Relaxed structures from a DFT study of Na on Pb's site in PbTiO3 (P4mm)

They can include metastable forms and reference structures, such as a clean host or a free molecule. Learned potentials proposed many of the starting structures, and made any amorphous part.

A periodic cell (NaO36Pb11Ti12, charge +1), relaxed in r2SCAN with forces of up to 0.24 eV/Å left:
60
Lattice="7.6846 -3.8423 4.4826 3.8423 7.6846 -4.4826 -3.8423 7.6846 4.4826" pbc="T T T"
Na 3.795 7.549 -4.301
O 3.85 5.739 -2.688
Ti 5.774 5.813 -2.37
O 1.885 5.82 -0.557
O 5.804 5.822 -0.599
O 1.861 9.635 -0.553
O 1.827 1.859 -0.442
Pb 3.999 3.994 -0.018
Pb 7.755 3.839 0.084
Pb -0.001 7.715 0.145
Pb 3.816 7.692 0.103
Pb 7.733 7.659 0.103
Pb 3.809 11.553 0.122
Pb 0.004 11.548 0.189
Ti 2.083 1.86 1.503
O 1.975 3.865 1.498
O 2.002 -0.023 1.582
O 3.903 1.924 1.642
O 5.8 3.867 1.65
O 5.807 -0.031 1.68
O 7.72 1.913 1.659
O -0.015 5.758 1.7
O 3.875 5.758 1.654
O 7.679 5.816 1.671
O 1.921 7.687 1.716
O 5.77 7.726 1.684
O 3.875 9.612 1.7
O 1.919 11.526 1.729
O 9.577 3.879 1.761
O -0.024 9.593 1.806
O 0.055 1.941 1.901
Ti 5.835 1.935 2.077
Ti 1.939 5.714 2.066
Ti 5.76 5.792 2.134
Ti 9.648 1.98 2.157
Ti 9.526 5.755 2.178
Ti 1.961 9.601 2.183
Ti 5.799 9.62 2.243
O 0.95 1.95 3.089
O 5.832 1.926 3.841
O 1.952 5.7 3.838
O -1.966 5.738 3.926
O 5.743 5.738 3.895
O 1.992 9.592 3.941
O 5.834 -1.948 3.957
O 5.845 9.655 3.994
Pb 7.643 0.156 4.506
Pb 0.191 7.492 4.493
Pb 3.898 3.889 4.593
Pb 3.902 7.665 4.615
O 5.76 0 6.14
O 3.833 1.91 6.149
O 1.946 3.812 6.169
O 5.741 3.849 6.191
O 3.872 5.717 6.16
O 0.058 5.751 6.191
O 5.739 7.651 6.272
Ti 5.732 1.919 6.658
Ti 1.967 5.723 6.681
Ti 5.77 5.756 6.714

A periodic cell (NaO36Pb11Ti12, charge +1), relaxed in r2SCAN with forces of up to 0.21 eV/Å left:
60
Lattice="7.6846 -3.8423 4.4826 3.8423 7.6846 -4.4826 -3.8423 7.6846 4.4826" pbc="T T T"
Na 3.919 7.582 -4.214
O 3.849 5.709 -2.72
Ti 5.743 5.76 -2.33
O 1.825 1.818 -0.584
O 1.921 5.795 -0.59
O 5.786 5.755 -0.568
O 1.927 9.571 -0.55
Pb 7.64 7.705 0.043
Pb 7.706 3.801 0.081
Pb 0.058 3.878 0.114
Pb 3.786 3.879 0.107
Pb 3.82 7.643 0.134
Pb 3.666 11.353 0.063
Pb 0.038 7.671 0.15
Pb 0.001 11.52 0.171
O 7.687 1.919 1.618
O 5.79 3.864 1.63
O 7.726 5.769 1.599
O -0.023 1.944 1.692
O 3.839 1.928 1.677
O 1.938 3.864 1.747
O 9.601 3.858 1.661
O 3.84 5.744 1.739
O 5.758 7.673 1.701
O 3.835 9.572 1.743
O 1.921 11.471 1.745
O 5.771 -0.052 1.837
O 1.948 -0.011 1.75
O 0.025 5.752 1.769
O 1.93 7.648 1.782
O -0.005 9.561 1.781
Ti 5.765 2.015 2.069
Ti 9.645 1.964 2.126
Ti 5.815 5.779 2.105
Ti 1.864 1.887 2.153
Ti 1.92 5.745 2.234
Ti 9.63 5.728 2.163
Ti 5.783 9.561 2.157
Ti 1.901 9.567 2.25
O 5.801 -0.892 3.061
O 5.79 1.989 3.829
O 1.872 1.9 3.913
O 5.85 5.748 3.863
O -1.996 5.78 3.915
O 5.8 9.543 3.916
O 1.937 9.561 4.021
O 1.92 5.757 4.053
Pb 3.997 3.721 4.491
Pb -0.258 7.74 4.517
Pb 4.022 7.706 4.528
Ti 1.881 5.594 6.016
O -0.031 5.698 6.049
O 3.868 5.692 6.006
O 5.765 -0.013 6.141
O 3.839 1.913 6.132
O 5.776 3.799 6.141
O 1.915 3.796 6.233
O 5.745 7.664 6.189
Ti 5.742 1.884 6.645
Ti 5.711 5.725 6.617

A periodic cell (NaO36Pb11Ti12, charge +1), relaxed in HSE06 with forces of up to 0.21 eV/Å left:
60
Lattice="7.6846 -3.8423 4.4826 3.8423 7.6846 -4.4826 -3.8423 7.6846 4.4826" pbc="T T T"
Na 3.796 7.552 -4.288
O 3.846 5.735 -2.7
Ti 5.766 5.817 -2.369
O 1.894 5.829 -0.591
O 5.796 5.829 -0.639
O 1.854 9.629 -0.591
O 1.845 1.861 -0.449
Pb 3.991 4.002 0.013
Pb 7.754 3.836 0.116
Pb -0.034 4.011 0.05
Pb 3.812 7.7 0.141
Pb 7.729 7.658 0.149
Pb -0.003 7.723 0.182
Pb 3.807 11.542 0.164
Pb 0.001 11.552 0.226
Ti 2.086 1.852 1.5
O 1.979 3.866 1.478
O 2.013 -0.021 1.565
O 3.891 1.923 1.648
O 5.795 3.864 1.644
O 3.873 5.767 1.643
O 5.811 -0.033 1.679
O 7.717 1.917 1.662
O -0.012 5.759 1.687
O 7.673 5.809 1.671
O 1.923 7.687 1.707
O 5.771 7.724 1.688
O 3.872 9.615 1.706
O 1.919 11.525 1.722
O 9.57 3.88 1.753
O -0.028 9.593 1.812
O 0.063 1.937 1.879
Ti 5.832 1.937 2.089
Ti 1.94 5.712 2.073
Ti 5.755 5.789 2.14
Ti 9.651 1.986 2.163
Ti 9.518 5.748 2.178
Ti 1.958 9.6 2.191
Ti 5.798 9.618 2.244
Ti -1.908 9.601 2.256
O 0.937 1.951 3.034
O 5.831 1.931 3.813
O 1.956 5.691 3.804
O 5.841 -1.958 3.918
O -1.958 5.738 3.885
O 5.745 5.741 3.86
O 1.985 9.592 3.906
O 5.843 9.652 3.959
Pb 0.187 7.485 4.529
Pb 3.91 3.9 4.64
Pb 3.906 7.664 4.657
O 5.76 -0.005 6.133
O 3.835 1.911 6.152
O 1.949 3.81 6.169
O 5.747 3.853 6.205
O 0.056 5.745 6.179
O 3.878 5.72 6.18
O 5.742 7.644 6.278
Ti 5.737 1.917 6.658
Ti 1.965 5.721 6.684

A periodic cell (NaO36Pb11Ti12, charge +1), relaxed in DD-RSH-CAM with forces of up to 0.15 eV/Å left:
60
Lattice="7.6846 -3.8423 4.4826 3.8423 7.6846 -4.4826 -3.8423 7.6846 4.4826" pbc="T T T"
Na 3.79 7.546 -4.271
O 3.845 5.735 -2.71
Ti 5.766 5.817 -2.376
O 5.793 5.835 -0.66
O 1.901 5.834 -0.608
O 1.86 9.624 -0.612
O 1.862 1.865 -0.457
Pb 3.99 4.002 0.028
Pb 7.752 3.83 0.137
Pb -0.036 4.019 0.065
Pb 0.002 7.726 0.19
Pb 3.812 7.707 0.158
Pb 7.73 7.666 0.177
Pb 0.006 11.549 0.238
Pb 3.811 11.533 0.183
Ti 2.083 1.85 1.482
O 1.981 3.877 1.467
O 2.016 -0.029 1.55
O 3.893 1.921 1.638
O 5.789 3.866 1.645
O 3.878 5.772 1.635
O 5.808 -0.034 1.683
O 7.715 1.913 1.664
O -0.012 5.76 1.681
O 7.673 5.812 1.673
O 1.926 7.691 1.698
O 5.777 7.727 1.704
O 3.877 9.616 1.718
O 1.922 11.523 1.713
O 0.055 1.934 1.833
O 9.568 3.88 1.752
O -0.028 9.59 1.81
Ti 5.825 1.938 2.085
Ti 1.944 5.713 2.064
Ti 5.758 5.788 2.143
Ti 9.649 1.991 2.159
Ti 9.518 5.75 2.169
Ti 1.959 9.6 2.192
Ti -1.905 9.6 2.255
Ti 5.802 9.62 2.258
O 0.916 1.948 2.979
O 5.826 1.93 3.797
O 1.958 5.687 3.78
O 5.731 5.73 3.848
O 5.812 -1.953 3.914
O -1.942 5.726 3.882
O 1.993 9.592 3.893
O 5.836 9.652 3.962
Pb 0.192 7.48 4.544
Pb 3.908 3.901 4.668
Pb 3.899 7.661 4.683
O 5.755 0 6.139
O 3.839 1.916 6.178
O 1.952 3.812 6.191
O 5.749 3.855 6.214
O 0.06 5.742 6.173
O 3.881 5.716 6.195
O 5.743 7.641 6.281
Ti 5.74 1.916 6.667
Ti 1.964 5.723 6.694
